Calculated properties

[PET-MAD-S 1.6 (machine-learned potential)] rock-salt cadmium(II) telluride (Fm-3m): shear modulus (Hill average) = 26.16 GPa, Young's modulus (Hill average) = 66.84 GPa, energy relative to the wurtzite structure = 160.8 meV/atom, Poisson's ratio (Hill average) = 0.278, longitudinal speed of sound in a polycrystal = 3.470 km/s, transverse speed of sound in a polycrystal = 1.925 km/s; vs experiment: CdTe (F-43m): shear modulus = 14.2 GPa, longitudinal speed of sound = 3.08 km/s; CdTe (zincblende, F-43m): Young's modulus = 37 GPa, Poisson's ratio = 0.41, transverse speed of sound = 1.7 km/s (300 K)
[PET-OMat-S+D3(BJ) (machine-learned potential)] CdHgCl2Br2 (P2_1/m): shear modulus (Hill average) = 6.38 GPa, Young's modulus (Hill average) = 17.11 GPa
[EAM (force field)] PtAgPb (Imma) (remark: doubtful: it relaxed to a cell whose proportions differ from the given one's by over 8%): shear modulus (Hill average) = 19.51 GPa, Young's modulus (Hill average) = 54.20 GPa, Poisson's ratio (Hill average) = 0.390, longitudinal speed of sound in a polycrystal = 2.783 km/s, transverse speed of sound in a polycrystal = 1.184 km/s, elastic Debye temperature = 146.1 K
[optB88-vdW] wurtzite mercury(II) telluride, wurtzite input cell: shear modulus (Hill average) = 9.65 GPa, Young's modulus (Hill average) = 26.99 GPa, elastic constant C33 = 72.35 GPa, elastic constant C44 = 8.28 GPa, transverse speed of sound in a polycrystal = 1.138 km/s, elastic Debye temperature = 115.5 K; vs experiment: HgTe (F-43m): shear modulus = 14.6 GPa (290 K, Hill average from single-crystal stiffnesses), Young's modulus = 39.4 GPa (290 K, Hill average from single-crystal stiffnesses), Debye temperature = 141.5 K
[MACE-MPA-0 (machine-learned potential)] B20 nickel monosilicide: shear modulus (Hill average) = 65.35 GPa, Young's modulus (Hill average) = 175.7 GPa, elastic constant C11 = 271.4 GPa, elastic constant C12 = 146.9 GPa, elastic constant C44 = 67.48 GPa; vs experiment: NiSi (Pnma): Young's modulus = 132 GPa (average for polycrystalline thin film)
[SevenNet-0 (machine-learned potential)] rutile niobium(IV) oxide: shear modulus (Hill average) = 68.38 GPa, Young's modulus (Hill average) = 186.0 GPa, elastic constant C11 = 294.8 GPa, elastic constant C12 = 246.6 GPa, elastic constant C13 = 162.6 GPa, elastic constant C33 = 281.9 GPa; vs experiment: NbO2 (tetragonal, I41/a): shear modulus = 97.19 GPa (296 K, Hill average from single-crystal constants, ultrasonic pulse)
[PET-MAD-S 1.6 (machine-learned potential)] pyrite-type CdSe2: shear modulus (Hill average) = 23.56 GPa, Young's modulus (Hill average) = 61.45 GPa, elastic constant C11 = 82.03 GPa, elastic constant C12 = 37.35 GPa, elastic constant C44 = 24.41 GPa
[PET-OMat-S (machine-learned potential)] ScAlAs2 (P4/mmm): shear modulus (Hill average) = 42.59 GPa, Young's modulus (Hill average) = 108.6 GPa, elastic constant C11 = 144.3 GPa, elastic constant C12 = 60.79 GPa, elastic constant C13 = 42.77 GPa, elastic constant C33 = 142.4 GPa
[MACE-MPA-0 (machine-learned potential)] Re3Fe3Ni2 (Amm2): shear modulus (Hill average) = 90.33 GPa, Young's modulus (Hill average) = 239.0 GPa
[PBEsol] Li3NbS4 (P-43m), with the lattice vectors of Li3CrS4: shear modulus (Hill average) = 6.22 GPa, Young's modulus (Hill average) = 16.40 GPa, elastic constant C11 = 38.74 GPa, elastic constant C12 = 3.20 GPa, elastic constant C44 = 2.51 GPa
[PET-OMat-S (machine-learned potential)] NbCo2 (Fd-3m): shear modulus (Hill average) = 111.3 GPa, Young's modulus (Hill average) = 282.2 GPa, elastic constant C11 = 325.1 GPa, elastic constant C12 = 140.8 GPa, elastic constant C44 = 126.3 GPa, Poisson's ratio (Hill average) = 0.267; vs experiment: Young's modulus = 290 GPa (nanoindentation)
[SevenNet-l3i5 (machine-learned potential)] MnCoPd3Ni3 (Pmm2): shear modulus (Hill average) = 69.07 GPa, Young's modulus (Hill average) = 180.9 GPa, Poisson's ratio (Hill average) = 0.309, longitudinal speed of sound in a polycrystal = 5.060 km/s, transverse speed of sound in a polycrystal = 2.659 km/s, elastic Debye temperature = 377.0 K
[PET-MAD-S 1.6 (machine-learned potential)] Ge4SeTe3 (C2/m): shear modulus (Hill average) = 37.24 GPa, Young's modulus (Hill average) = 90.15 GPa, Poisson's ratio (Hill average) = 0.210, longitudinal speed of sound in a polycrystal = 4.078 km/s, transverse speed of sound in a polycrystal = 2.470 km/s, elastic Debye temperature = 275.8 K
[PBE+D3(BJ)] wurtzite zinc monoselenide: shear modulus (Hill average) = 26.77 GPa, Young's modulus (Hill average) = 70.32 GPa, elastic constant C11 = 101.0 GPa, elastic constant C12 = 49.53 GPa, elastic constant C13 = 35.53 GPa; vs experiment: ZnSe (F-43m): shear modulus = 29.1 GPa, Young's modulus = 66 GPa (single crystal)
[MACE-MPA-0+D3(BJ) (machine-learned potential)] La2Se2HI (Pmm2): shear modulus (Hill average) = 24.04 GPa, Young's modulus (Hill average) = 61.37 GPa
[MACE-MPA-0 (machine-learned potential)] Nb2CrSi6 (C222): shear modulus (Hill average) = 143.5 GPa, Young's modulus (Hill average) = 349.9 GPa, Poisson's ratio (Hill average) = 0.219, longitudinal speed of sound in a polycrystal = 8.584 km/s, transverse speed of sound in a polycrystal = 5.149 km/s, elastic Debye temperature = 706.2 K
[PET-MAD-S 1.6 (machine-learned potential)] AgCuAl2 (Pmm2): shear modulus (Hill average) = 41.70 GPa, Young's modulus (Hill average) = 109.7 GPa, Poisson's ratio (Hill average) = 0.315, longitudinal speed of sound in a polycrystal = 4.970 km/s, transverse speed of sound in a polycrystal = 2.584 km/s, elastic Debye temperature = 349.2 K
[PET-OMAD-S (machine-learned potential)] NbSiC2 (P3m1): shear modulus (Hill average) = 66.18 GPa, Young's modulus (Hill average) = 178.5 GPa, elastic constant C11 = 327.9 GPa, elastic constant C12 = 109.3 GPa, elastic constant C13 = 128.7 GPa, elastic constant C33 = 390.9 GPa
[PBEsol] tr6-calcium digermanide: shear modulus (Hill average) = 33.63 GPa, Young's modulus (Hill average) = 83.46 GPa, elastic constant C11 = 100.7 GPa, elastic constant C12 = 34.96 GPa, elastic constant C13 = 32.85 GPa, elastic constant C33 = 82.88 GPa
[EAM (force field)] B2 nickel monoaluminide (Pm-3m): shear modulus (Hill average) = 24.29 GPa, Young's modulus (Hill average) = 67.38 GPa, elastic constant C11 = 104.1 GPa, elastic constant C12 = 97.24 GPa, elastic constant C44 = 65.40 GPa, Poisson's ratio (Hill average) = 0.387; vs experiment: shear modulus = 71.5 GPa (polycrystal, 295 K), Young's modulus = 188 GPa, C11 = 211.5 GPa (single crystal), C12 = 135.4 GPa (single crystal), C44 = 113 GPa (β2 (CsCl type), single crystal, 298 K), Poisson's ratio = 0.318 (ultrasonic pulse-echo)
[PET-OMat-S (machine-learned potential)] CoCuAl3 (P3m1): shear modulus (Hill average) = 76.54 GPa, Young's modulus (Hill average) = 189.2 GPa, elastic constant C11 = 214.6 GPa, elastic constant C12 = 79.16 GPa, elastic constant C13 = 57.48 GPa, elastic constant C33 = 259.9 GPa
[MACE-MPA-0 (machine-learned potential)] RbTaF3 (Pm-3m): shear modulus (Hill average) = 34.43 GPa, Young's modulus (Hill average) = 89.55 GPa, elastic constant C11 = 142.4 GPa, elastic constant C12 = 41.05 GPa, elastic constant C44 = 26.46 GPa, highest zone-centre vibration of the computed cell = 525.0 cm⁻¹
[PET-OMat-S (machine-learned potential)] Hf2CrMoN4 (P4mm) (remark: not the ground state): shear modulus (Hill average) = 106.9 GPa, Young's modulus (Hill average) = 279.2 GPa, elastic constant C11 = 402.4 GPa, elastic constant C12 = 195.2 GPa, elastic constant C13 = 122.7 GPa, elastic constant C33 = 473.9 GPa
[PET-MAD-S 1.6 (machine-learned potential)] PbMg3Se2Te2 (R3m): shear modulus (Hill average) = 30.17 GPa, Young's modulus (Hill average) = 75.62 GPa, elastic constant C11 = 87.40 GPa, elastic constant C12 = 31.66 GPa, elastic constant C13 = 32.28 GPa, elastic constant C33 = 92.78 GPa
[r2SCAN+rVV10] rock-salt yttrium(III) nitride (Fm-3m): shear modulus (Hill average) = 130.8 GPa, Young's modulus (Hill average) = 313.5 GPa, elastic constant C11 = 345.8 GPa, elastic constant C12 = 86.57 GPa, elastic constant C44 = 131.7 GPa
[PET-OMat-S (machine-learned potential)] IrCo2Si6 (Immm): shear modulus (Hill average) = 54.56 GPa, Young's modulus (Hill average) = 148.6 GPa
[PET-OMAD-S (machine-learned potential)] YScIn4N6 (Cm): shear modulus (Hill average) = 40.46 GPa, Young's modulus (Hill average) = 109.8 GPa, Poisson's ratio (Hill average) = 0.357, longitudinal speed of sound in a polycrystal = 5.517 km/s, transverse speed of sound in a polycrystal = 2.598 km/s, elastic Debye temperature = 348.1 K
[LDA] rock-salt InN (Fm-3m): shear modulus (Hill average) = 109.4 GPa, Young's modulus (Hill average) = 274.2 GPa, elastic constant C11 = 304.3 GPa, elastic constant C12 = 125.3 GPa, elastic constant C44 = 125.1 GPa, Poisson's ratio (Hill average) = 0.253
[LDA] In3P2As (I-4m2): shear modulus (Hill average) = 32.44 GPa, Young's modulus (Hill average) = 84.07 GPa, elastic constant C11 = 119.5 GPa, elastic constant C12 = 31.97 GPa, elastic constant C13 = 54.52 GPa
[r2SCAN] marcasite-type iron diselenide: shear modulus (Hill average) = 101.9 GPa, Young's modulus (Hill average) = 240.7 GPa, Poisson's ratio (Hill average) = 0.181, longitudinal speed of sound in a polycrystal = 6.031 km/s, transverse speed of sound in a polycrystal = 3.763 km/s
[PET-OMat-S (machine-learned potential)] W2CrOsO12 (Imm2): shear modulus (Hill average) = 97.79 GPa, Young's modulus (Hill average) = 239.6 GPa, Poisson's ratio (Hill average) = 0.225, longitudinal speed of sound in a polycrystal = 6.798 km/s, transverse speed of sound in a polycrystal = 4.048 km/s, elastic Debye temperature = 554.3 K
[PET-OMat-S (machine-learned potential)] Ta3NbN4 (C2/m): shear modulus (Hill average) = 178.2 GPa, Young's modulus (Hill average) = 456.0 GPa, highest zone-centre vibration of the computed cell = 638.9 cm⁻¹, energy relative to the Imm2 order = -0.585 meV/atom, Poisson's ratio (Hill average) = 0.279, longitudinal speed of sound in a polycrystal = 6.613 km/s